{"compound": "Cu2SiS3", "space_group": "Imm2", "method": "r2SCAN+rVV10", "V/N [Å^3/atom]": 17}
{"compound": "4H-silicon carbide", "system": "-0.5% (11-20) biaxial strain", "lab value": "unstrained SiC (24-layer polytype, R3m): volume 10.37 Å³/atom (diffraction)", "method": "GFN1-xTB (tight binding)", "V/N [Å^3/atom]": 11}
{"compound": "Ag2Pt6B", "space_group": "Fm-3m", "method": "optB86b-vdW", "V/N [Å^3/atom]": 15}
{"compound": "CuZr2N", "space_group": "R-3m", "method": "LDA", "V/N [Å^3/atom]": 15}
{"compound": "AlGaPSb", "space_group": "P-4m2", "system": "under an applied pressure of 4.5 GPa", "method": "PBEsol", "V/N [Å^3/atom]": 23}
{"compound": "Cd4Hg2S3Se3", "space_group": "P3m1", "method": "PBEsol", "V/N [Å^3/atom]": 27}
{"compound": "arsenic triselenide", "space_group": "P-3m1", "lab value": "As2Se3 (P21/c): volume 25.93 Å³/atom (diffraction)", "method": "MACE-MPA-0+D3(BJ) (machine-learned potential)", "V/N [Å^3/atom]": 23}
{"compound": "OsNaF6", "space_group": "R-3m", "method": "PBEsol", "V/N [Å^3/atom]": 14}
{"compound": "SnAlNaTe4", "space_group": "I-4", "method": "PBEsol", "V/N [Å^3/atom]": 36}
{"compound": "AlGa2InP4", "space_group": "R3m", "method": "AM05", "V/N [Å^3/atom]": 22}
{"compound": "W2O2ClF5", "space_group": "C2/m", "method": "r2SCAN+rVV10", "V/N [Å^3/atom]": 14}
{"compound": "InB3N4", "space_group": "P-43m", "system": "-1% (111) biaxial strain", "method": "r²SCAN", "V/N [Å^3/atom]": 8}
{"compound": "strontium zinc oxide", "space_group": "P4/mmm", "lab value": "SrZnO2 (Pnma): volume 13.90 Å³/atom (diffraction)", "method": "SCAN", "V/N [Å^3/atom]": 14}
{"compound": "In4NSb3", "space_group": "Pmm2", "method": "r²SCAN", "V/N [Å^3/atom]": 29}
{"compound": "GeBiTe3", "space_group": "R-3", "system": "+3% uniaxial strain along [1-100]", "method": "r2SCAN+D3(BJ)", "V/N [Å^3/atom]": 34}
{"compound": "InNaFr2F6", "space_group": "Fm-3m", "method": "PET-MAD-S 1.6 (machine-learned potential)", "V/N [Å^3/atom]": 18}